crystal & space group & case & experiment & method & computed band gap [eV] \\
\hline
In₃PdCu₂Y₃ & P-62m & - & - & DFT (r2SCAN) & 0.0 \\
Tl₂Li₂NaBr₅ & Cm & - & - & DFT (r2SCAN) & 3.5 \\
Al2PSb & P3m1 & - & - & hybrid DFT (HSE06) & 0.9 \\
HgMgS₂ & P3m1 & +1.5% uniaxial strain along [1-100] & - & hybrid DFT (HSE06) & 1.5 \\
Re2CoGa & F-43m & on the lattice of Mn2CoGa & - & DFT (LDA) & 0.0 \\
FeLaF₆ & Fm-3m & +1.6% biaxial strain in the (110) plane & - & hybrid DFT (HSE06) & 5.2 \\
In3Ga2P4Sb & Cm & - & - & hybrid DFT (HSE06) & 1.2 \\
Sc₃NaK₂Se₆ & Cm & - & - & vdW-DF3-opt2 & 1.5 \\
MgIn2O4 & Imma & - & - & hybrid DFT (HSE06) & 3.0 \\
GaAlNP & P3m1 & - & - & hybrid DFT (HSE06) & 0.0 \\
CdCu₂Sr₂O₂S₂ & I4/mmm & - & - & HISS & 2.0 \\
Zn₂Ge₂P₃Sb & C2 & -1.2% uniaxial strain along [010] & - & hybrid DFT (HSE06) & 1.4 \\
SnHfSSe₃ & P3m1 & at 4 GPa & - & HSE06+D3 & 0.8 \\
Ga4Al3P3Sb4 & R3m & +2.25% shear strain between [0001] and [1-100] & - & HISS & 0.5 \\
NbSbP₂O₁₀ & P4mm & - & - & DFT (r2SCAN) & 2.2 \\
BaHBrCl & Pm & at 4 GPa & - & DFT (r2SCAN) & 5.7 \\
yttrium orthoniobate & F-43m & - & YNbO4 (monoclinic fergusonite, C2/c): band gap = 4.56 eV (powder, 300 K, diffuse reflectance) & hybrid DFT (HSE06) & 6.1 \\
Ta₂ZrTiN₄ & Pmm2 & - & - & hybrid DFT (HSE06) & 0.0 \\
Hf₂SrBaO₆ & Imm2 & - & - & HISS & 6.3 \\
Li2TeIBr5 & Cm & -1% uniaxial strain along [100] & - & ωB97X & 6.7 \\
WV₆O₁₂ & R-3 & on the lattice of In6WO12 & - & HSEsol & 2.3 \\
LiRbSe & P4/nmm & - & - & hybrid DFT (HSE06) & 3.3 \\
RuPSe & P2₁/c & at 12 GPa & - & BLYP & 0.3 \\
Na₂RbCsS₂ & P4mm & - & - & hybrid DFT (HSE06) & 3.3 \\